DFT results

At the r2SCAN level, B2 MgY in Pm-3m shows a cell volume per atom of 27.7 Å^3/atom. In experiments on it, the volume is 27.65 Å³/atom (diffraction). According to MACE-MPA-0 (machine-learned potential), Nb2ZrBa3O9 in P-3m1, trigonal has a lowest optical-branch frequency at the BZ center (negative for an imaginary mode) of 81.17 cm⁻¹. At the WC level, wurtzite aluminum arsenide shows a compression modulus of 73 GPa. In the lab, AlAs (F-43m) shows a bulk modulus of 78.1 GPa. At the PET-OMat-S (machine-learned potential) level, YKS2 in R-3m, rhombohedral (+1.5% strain applied along the [11-20] axis) shows an E_strain of 1.395 meV per atom and a uniaxial stress (tension positive) of 1.128 GPa. According to PET-MAD-S 1.6 (machine-learned potential), 4H-germanium (sheared by +3.6% between the [1-100] and [11-20] axes) (remark: without LO-TO splitting) has a maximum zone-center phonon frequency (no LO-TO splitting) of 288 cm⁻¹. In the lab, Ge (Fd-3m) shows a highest zone-centre phonon of 300 cm⁻¹ (at room temperature, by Raman spectroscopy, on intrinsic Ge). According to PBEsol, rhombohedral bismuth ferrite has a calculated direct band gap of 0.862 eV. At the PBEsol level, NiPtFe2 in Cmmm, orthorhombic (-1% strain applied along the [001] axis) shows a magnetic moment of 1.64 μB per atom. At the PBE level, YGaO3 in P3m1 shows a heat of formation of -2.54 eV per atom. At the PBEsol level, VZrHfN3 in Imm2, orthorhombic (ε_biax = -2% in the (001) plane) shows a magnetic moment of 0.13 μB per atom. At the r2SCAN level, InGaSe2 in I222 (+0.75% biaxial strain in the (001) plane) shows a lattice constant a of 6.608 angstrom, a b-axis lattice constant of 8.001 angstrom, a c-axis length of 7.975 angstrom, a theoretical density of 5.395 g/cm³, a mean NN distance of 2.679 angstrom and a minimum first-shell distance around Ga of 2.441 angstrom. At the rev-vdW-DF2 level, β-SnSe in Cmcm (-3% uniaxial strain along [100], other dimensions held) shows an E_strain of 6.719 meV per atom and a uniaxial stress (tension positive) of -2.698 GPa. At the PBEsol level, Hf2CSi in Pmmn, orthorhombic (under 3 GPa pressure) shows a cell volume per atom of 15.1 Å^3/atom. According to PBE+D3, Ga2Al3N5 in I-4m2 (at 6 GPa) has an average electron effective mass of 0.27 m0. At the LDA level, alpha-titanium in P63/mmc, hexagonal shows a cell volume per atom of 16.0 Å^3/atom. In experiments on it, the volume is 17.64 Å³/atom (diffraction). At the PBEsol level, NbGe2 (niobium digermanide) in I4/mmm, tetragonal shows a density of states N(E) averaged over approximately E_F ± 0.2 eV of 0.308 states/eV per atom, a ⟨v_F⟩ of 6.925 10⁵ m/s, a shear modulus (VRH average) of 124.8 GPa, a VRH-averaged elastic modulus E of 295.6 GPa, an elastic stiffness c11 of 249.8 GPa and an elastic stiffness c12 of 126.0 GPa. At the PBEsol level, Ti3AlC in Pm-3m shows a heat of formation of -0.64 eV per atom. At the r2SCAN level, ordered Si0.5Ge0.25Sn0.25 in P3m1, trigonal (+0.5% strain applied along the [0001] axis) shows a lattice constant a of 4.070 angstrom, a c-axis length of 13.53 angstrom, a theoretical density of 4.236 g/cm³, a mean NN distance of 2.473 angstrom, a minimum first-shell distance around Ge of 2.452 angstrom and a maximum first-shell bond length around germanium of 2.565 angstrom. According to PET-OMat-S (machine-learned potential), InSc3Y3N7 in R3m, rhombohedral (remark: without LO-TO splitting) has a maximum zone-center phonon frequency (no LO-TO splitting) of 594 cm⁻¹. According to PBEsol, Cs2NaAlCl6 in Fm-3m (-3% biaxial strain in the (001) plane) has a calculated band gap of 4.10 eV. At the r2SCAN level, HgMnBa2S4 in P4/mmm, tetragonal shows a calculated band gap of 0.00 eV. According to GW (G0W0 from PBE), Sc3GaO6 in R3, rhombohedral (+1% biaxial strain parallel to (0001), zero out-of-plane strain) has a calculated direct band gap of 6.320 eV. According to PET-OMAD-S (machine-learned potential), La2AlAs3 in P-6m2 (at 0.5 GPa) has a cell volume per atom of 25.3 Å^3/atom. At the LDA level, gamma-molybdenum monocarbide in P-6m2, hexagonal shows a heat of formation of -0.19 eV per atom. In the lab, it shows a formation enthalpy of -8.4 kJ/mol (simple hexagonal, 298 K). At the SCAN level, Cd4Hg2Se5Te in P3m1, trigonal (remark: doubtful: it includes the strain energy of another functional's geometry) shows a heat of formation of -0.50 eV per atom. According to PBE, ZnMg5O6 in Cmmm, orthorhombic has a compression modulus of 155 GPa. At the HSE06@PBE level, WMo2S6 in Cm (+1.5% uniaxial strain along [010], other dimensions held) shows a calculated band gap of 1.30 eV. According to r2SCAN+rVV10, Ge2SbGaS5 in P3m1, trigonal has a calculated direct band gap of 0.639 eV. At the PBE level, NaCl-type cerium monoxide (-1.5% biaxial strain parallel to (111), zero out-of-plane strain) shows a ⟨v_F⟩ of 1.337 10⁵ m/s. According to r2SCAN+rVV10, Sb2Te in Cmce, orthorhombic (under 6 GPa pressure) has a density of states N(E) averaged over approximately E_F ± 0.4 eV of 0.394 states/eV per atom. At the GW (G0W0 from PBE) level, AlSb (aluminum antimonide) (+3% strain applied along the [001] axis) shows a calculated band gap of 1.56 eV. Experimentally, unstrained AlSb (F-43m) has a band gap of 1.65 eV (indirect). According to PBE, TiSi2O6 in C222, orthorhombic (under 3 GPa pressure) has a cell volume per atom of 15.5 Å^3/atom. At the SCAN level, tetragonal lead titanate (ε_biax = -1% in the (001) plane) shows a cell volume per atom of 13.1 Å^3/atom. In experiments on unstrained PbTiO3 (P4mm), the volume is 12.66 Å³/atom (90 K, diffraction).